formula, symmetry, system, functional, remark, result, measured
CdGa6N2P5, Imm2, close pair, r²SCAN, -, shortest distance between the two Cd atoms 3.653 Å, -
PdAl3, Pnma, -, PBEsol, -, density of states within about 0.4 eV of the Fermi level 0.260 states/eV per atom, -
CoIrTa, #194, "Nb substituting for Ta, 16.7% Nb", r²SCAN, -, density of states within about 0.4 eV of the Fermi level 0.645 states/eV per atom, -
Be12Pd, #139, -, r²SCAN, -, density of states within about 0.4 eV of the Fermi level 0.151 states/eV per atom, -
famatinite Cu3SbS4, I-42m, "Au substituting for Sb, 1 in 4", vdW-DF3-opt2, doubtful: it includes the strain energy of another functional's geometry, substitution energy 0.86 eV, -
BS2, #14, "C substituting for B (site 2 of 2), 1 in 8", mBEEF, doubtful: it includes the strain energy of another functional's geometry, substitution energy 3.45 eV, -
Cs3La3Te5S, Cm, -, PBEsol, -, calculated band gap 1.58 eV, -
Br6Ca2Hg, #12, -, HSE06+D3(BJ), -, mean electron mass 0.42 m_e, -
C2Fe2La, #70, "(010) face, 4.3 Å film", r²SCAN, -, work function 2.92 eV, -
Ru2V3, #123, "(110) face, 8.4 Å film", vdW-DF3-opt1, -, density of states within about 0.2 eV of the Fermi level 1.125 states/eV per atom, -
OPb2Ti6, #164, "(10-10) face, 15.4 Å film", r2SCAN+rVV10, -, density of states within about 0.2 eV of the Fermi level 0.977 states/eV per atom, -
PdYZn, #189, "(10-10) face, 18.7 Å film", PBEsol, -, work function 3.25 eV, -
Mn5Si3-type Si3Zr5, -, "Ca substituting for Zr (8-fold site), 10% Ca", HSE06, -, density of states within about 0.4 eV of the Fermi level 0.388 states/eV per atom, -
brownmillerite Al2Ca2O5, -, -, HSE06, -, calculated band gap 5.31 eV, -
NiRh5, #123, "(110) face, 5.7 Å film", vdW-DF2, -, work function 5.01 eV, -
ZrNiBi, F-43m, -, MACE-MPA-0 (machine-learned potential), -, volume 20.5 Å³/atom, -
Hf5S8, #166, "N substituting for S (3-fold site), 1 in 16", r2SCAN-L, -, density of states within about 0.4 eV of the Fermi level 0.292 states/eV per atom, -
CrB-type BMn, -, "(001) face, 4.4 Å film", r²SCAN, -, work function 4.56 eV, -
Co3Ni2Pt, -, "(001) thin film, about 10 Å thick, with Ru for the outermost Co", rev-vdW-DF2, doubtful, density of states within about 0.2 eV of the Fermi level 1.550 states/eV per atom, -
K2NiF4-type Ca2O4Si, -, "Co substituting for Si, 1 in 5", r²SCAN, -, lattice constant a 3.597 Å; lattice constant c 11.73 Å; mean distance from the doped site to its 6 nearest neighbours 1.916 Å; change in volume per atom 2.530 %, -
TaPd14Cu, P4/mmm, "Fe substituting for Pd (site 3 of 5), 1 in 28", r2SCAN+rVV10, "doubtful: the average over energy may be far from the value at the Fermi level itself, and can even change the other way", density of states within about 0.4 eV of the Fermi level 0.861 states/eV per atom, -
Ir3LaPt2, #191, "Co substituting for Pt, 1 in 12", r2SCAN+rVV10, -, density of states within about 0.4 eV of the Fermi level 0.787 states/eV per atom; spin polarisation near the Fermi level -6.58 %; net spin moment of the cell 1.85 μB; largest spin moment on one atom 1.906 μB, -
Cu2HgSiSe4, Pmn21, "Nb substituting for Si, 1 in 4", r²SCAN, -, lattice constant a 8.105 Å; lattice constant b 6.831 Å; lattice constant c 6.626 Å; mean distance from the doped site to its 4 nearest neighbours 2.461 Å; change in volume per atom 1.767 %, -
O6Pt2Sn, #12, "two-dimensional crystal, 1 layer", r2SCAN+D3(BJ)-ATM, -, electron affinity 5.17 eV, -
TaRu, -, "(010) film, about 10 Å thick", HSE06, -, work function 3.86 eV, -
orthorhombic CaO3Ti, -, -, DSH, -, calculated widest gap near the Fermi level 4.984 eV; calculated gap between filled and empty levels 4.984 eV, "band gap 3.24 eV (powder, diffuse reflectance)"
PdPtSi, #38, "(010) face, 9.3 Å film", r²SCAN, -, mean distance to the nearest neighbour 2.426 Å; shortest distance between two atoms 2.295 Å, -
HfTiAu2, C2/m, -, HISS, -, net moment 0.41 μB/atom, -
Si2Ti3, #127, -, PBEsol, -, energy of formation -0.83 eV/atom, -
Ba2CuP2Pd, #187, "(11-20) face, 8.3 Å film", PBEsol, -, density of states within about 0.2 eV of the Fermi level 0.584 states/eV per atom, -
AuCa4N2Sn, #38, "(010) face, 3.5 Å film", HSE06, "doubtful: the cells may differ in a second way, such as a distortion that only some of them made, so their differences needn't come from the stated change", work function 2.73 eV, -
BaCrCuS2Te, #11, -, SevenNet-0 (machine-learned potential), -, transverse speed of sound in a polycrystal 1.883 km/s; elastic Debye temperature 218.1 K, -